HSE06 hybrid DFT gives Li4Mn2Br7Cl in #44 (pair in the middle configuration) a calculated largest eigenvalue gap in the neighborhood of the Fermi level of 4.419 eV, a calculated electronic gap between occupied and empty levels of 4.419 eV, a net spin magnetization integrated over the cell of 20 Bohr magnetons, a largest local spin magnetic moment μ_spin of 4.657 Bohr magnetons and a pair interaction energy (negative = attractive) of -0.013 eV. DFT (PBEsol) predicts that iodine at the sulfur position (site 6 of 8) in ZnS in #156 (on 1 of 24 sublattice sites) has a calculated largest eigenvalue gap in the neighborhood of the Fermi level of 1.812 eV and a calculated electronic gap between occupied and empty levels of 0.000 eV. Measurements on undoped ZnS (β, F-43m) find a band gap of 3.6 eV (0 K). HSE06 hybrid DFT predicts that Bi substituting for W in WO3 in P-421m (12.5% Bi) has a calculated largest eigenvalue gap in the neighborhood of the Fermi level of 2.546 eV and a calculated electronic gap between occupied and empty levels of 0.000 eV. In the lab, undoped WO3 (P21/c) shows a band gap of 2.7 eV. DFT (PBEsol) predicts that Gd4Nb4PO15 in #1 has a calculated largest eigenvalue gap in the neighborhood of the Fermi level of 0.929 eV and a calculated electronic gap between occupied and empty levels of 0.300 eV. HSE06+D3(BJ) predicts that beta-V2O5 has a calculated largest eigenvalue gap in the neighborhood of the Fermi level of 2.799 eV and a calculated electronic gap between occupied and empty levels of 2.799 eV. As measured, V2O5 (Pmmn) has an optical gap of 2.31 eV (powder, diffuse reflectance). vdW-DF2 gives a neutral Se vacancy (site 2 of 4) in Na2B2Se7 in P-1 (44-atom cell) a calculated largest eigenvalue gap in the neighborhood of the Fermi level of 1.418 eV and a calculated electronic gap between occupied and empty levels of 1.418 eV. GW (G0W0 from r2SCAN) predicts that a neutral chlorine interstitial in Cs2SnCl4Br2 in #139 (36-site supercell) has a calculated largest eigenvalue gap in the neighborhood of the Fermi level of 2.930 eV and a calculated electronic gap between occupied and empty levels of 2.930 eV. HSE06 hybrid DFT predicts that selenium at the sulfur position in Ba2Ca2SbBiS in #107 (on 1 of 5 sublattice sites) has a calculated largest eigenvalue gap in the neighborhood of the Fermi level of 1.060 eV and a calculated electronic gap between occupied and empty levels of 1.060 eV. rVV10 predicts that selenium at the tin position (6-fold site) in Sn3O4 in #14 (on 1 of 12 sublattice sites) has a calculated largest eigenvalue gap in the neighborhood of the Fermi level of 1.493 eV and a calculated electronic gap between occupied and empty levels of 1.493 eV. When Sn3O4 (P21/c) is measured, the band gap is 2.61 eV (nanostructure, diffuse reflectance). DFT (PBEsol) predicts that CsRbLa2O4 in #187 has a calculated largest eigenvalue gap in the neighborhood of the Fermi level of 3.041 eV and a calculated electronic gap between occupied and empty levels of 3.041 eV. BLYP gives a neutral Ba interstitial in Ba3MgTaNbO9 in P3m1 (30-atom cell) a calculated largest eigenvalue gap in the neighborhood of the Fermi level of 1.845 eV and a calculated electronic gap between occupied and empty levels of 0.000 eV. HSE06 hybrid DFT gives ruthenium at the tantalum position in MgTa2O6 in #136 (on 1 of 8 sublattice sites) a calculated largest eigenvalue gap in the neighborhood of the Fermi level of 2.514 eV, a calculated electronic gap between occupied and empty levels of 2.514 eV, a net spin magnetization integrated over the cell of 3 Bohr magnetons and a largest local spin magnetic moment μ_spin of 1.861 Bohr magnetons. Experimentally, undoped MgTa2O6 (P42/mnm) has a band gap of 4.28 eV (absorption edge in optical transmission). GW (G0W0 from r2SCAN) predicts that Se substituting for O in Ba2TiSnO6 in Fm-3m (1 in 24) has a calculated largest eigenvalue gap in the neighborhood of the Fermi level of 4.120 eV and a calculated electronic gap between occupied and empty levels of 4.120 eV. HSE06 hybrid DFT gives Co substituting for Si (site 3 of 3) in HP2-SiS2 in P21/c (1 in 12) a calculated largest eigenvalue gap in the neighborhood of the Fermi level of 1.491 eV, a calculated electronic gap between occupied and empty levels of 1.491 eV, a net spin magnetization integrated over the cell of 3 Bohr magnetons and a largest local spin magnetic moment μ_spin of 2.565 Bohr magnetons. LAK gives zinc at the lithium position in antifluorite Li2S in #225 (on 1 of 32 sublattice sites) (remark: doubtful: the moment doesn't fit the electron count, so bands are partly filled on this k-mesh) a calculated largest eigenvalue gap in the neighborhood of the Fermi level of 4.211 eV and a calculated electronic gap between occupied and empty levels of 0.000 eV. HSE06+SOC predicts that a neutral chlorine antisite on the cobalt site in a sheet of CoCl3 (32-site supercell) has a calculated largest eigenvalue gap in the neighborhood of the Fermi level of 1.663 eV, a calculated electronic gap between occupied and empty levels of 1.432 eV, a net spin magnetization integrated over the cell of 1.999 Bohr magnetons, a largest local spin magnetic moment μ_spin of 0.479 Bohr magnetons and a maximum absolute m_orb over all atomic sites of 0.011 Bohr magnetons. DFT (PBEsol) gives K2SiH6 in #164 a calculated largest eigenvalue gap in the neighborhood of the Fermi level of 1.513 eV and a calculated electronic gap between occupied and empty levels of 1.513 eV. HSE06 hybrid DFT gives Bi substituting for Cd (site 4 of 4) in Cd6SeTe5 in R3 (1 in 12) a calculated largest eigenvalue gap in the neighborhood of the Fermi level of 1.408 eV and a calculated electronic gap between occupied and empty levels of 0.000 eV. DFT (PBEsol) predicts that Cs2CoS2F in P-3m1 has a calculated largest eigenvalue gap in the neighborhood of the Fermi level of 0.827 eV and a calculated electronic gap between occupied and empty levels of 0.827 eV. HSE06 hybrid DFT gives sulfur at the oxygen position (next to 1 Ge) in melilite-type Ba2MgGe2O7 (on 1 of 14 sublattice sites) a calculated largest eigenvalue gap in the neighborhood of the Fermi level of 4.501 eV and a calculated electronic gap between occupied and empty levels of 4.501 eV. DFT (PBEsol) gives Ge substituting for Ga in perovskite YGaO3 in Pnma (1 in 8) a calculated largest eigenvalue gap in the neighborhood of the Fermi level of 3.380 eV and a calculated electronic gap between occupied and empty levels of 0.000 eV. r2SCANh gives tin at the aluminum position in Na2Al2SSe3 in #5 (on 1 of 8 sublattice sites) (remark: doubtful: a hybrid seldom loses a moment, so this one has probably kept a false state from its start) a calculated largest eigenvalue gap in the neighborhood of the Fermi level of 1.893 eV, a calculated electronic gap between occupied and empty levels of 0.000 eV, a net spin magnetization integrated over the cell of 0.000 Bohr magnetons and a largest local spin magnetic moment μ_spin of 0.000 Bohr magnetons. DD-PBE0 predicts that scheelite CaWO4 has a calculated largest eigenvalue gap in the neighborhood of the Fermi level of 6.913 eV and a calculated electronic gap between occupied and empty levels of 6.913 eV. r2SCAN+rVV10 gives a neutral vacant cesium site in Cs2PbF6 in #164 (27-site supercell) a calculated largest eigenvalue gap in the neighborhood of the Fermi level of 4.456 eV and a calculated electronic gap between occupied and empty levels of 0.000 eV. r2SCAN meta-GGA predicts that germanium at the indium position (site 1 of 2) in In2GaAlAs4 in #156 (on 1 of 8 sublattice sites) has a calculated largest eigenvalue gap in the neighborhood of the Fermi level of 0.282 eV and a calculated electronic gap between occupied and empty levels of 0.000 eV. r2SCAN meta-GGA gives Zr substituting for La in LaScGeO5 in C2/c (1 in 4) a calculated largest eigenvalue gap in the neighborhood of the Fermi level of 3.569 eV and a calculated electronic gap between occupied and empty levels of 0.782 eV. HSE06 hybrid DFT predicts that a neutral Cd vacancy (next to 1 S and 3 Se) in Cd2Hg2SSe3 in Pm (32-atom cell) has a calculated largest eigenvalue gap in the neighborhood of the Fermi level of 0.796 eV and a calculated electronic gap between occupied and empty levels of 0.000 eV. r2SCAN+D3(BJ) gives Ba2MgS2I2 in I4/mmm a calculated largest eigenvalue gap in the neighborhood of the Fermi level of 2.794 eV and a calculated electronic gap between occupied and empty levels of 2.794 eV. HSE06 hybrid DFT predicts that neutral hydrogen at an interstitial site in CsC2O2 in #12 (40-site supercell) (remark: doubtful: it relaxed to a cell whose proportions differ from the given one's by over 8%) has a calculated largest eigenvalue gap in the neighborhood of the Fermi level of 2.110 eV, a calculated electronic gap between occupied and empty levels of 2.110 eV, a net spin magnetization integrated over the cell of 1 Bohr magnetons and a largest local spin magnetic moment μ_spin of 0.200 Bohr magnetons. GW (G0W0 from r2SCAN) gives silver at the copper position in chalcopyrite CuInTe2 (on 1 of 8 sublattice sites) a calculated largest eigenvalue gap in the neighborhood of the Fermi level of 0.550 eV and a calculated electronic gap between occupied and empty levels of 0.550 eV. Measurements on undoped CuInTe2 (I-42d) find a band gap of 0.95 eV. HSE06 hybrid DFT gives a neutral oxygen interstitial in CaPbTi2O6 in #38 (40-site supercell) a calculated largest eigenvalue gap in the neighborhood of the Fermi level of 3.530 eV and a calculated electronic gap between occupied and empty levels of 3.530 eV. HSE06 hybrid DFT predicts that sulfur at the bromine position (site 2 of 2) in ScTl2InBr6 in #146 (on 1 of 18 sublattice sites) has a calculated largest eigenvalue gap in the neighborhood of the Fermi level of 1.537 eV, a calculated electronic gap between occupied and empty levels of 0.977 eV, a net spin magnetization integrated over the cell of 1 Bohr magnetons and a largest local spin magnetic moment μ_spin of 0.251 Bohr magnetons.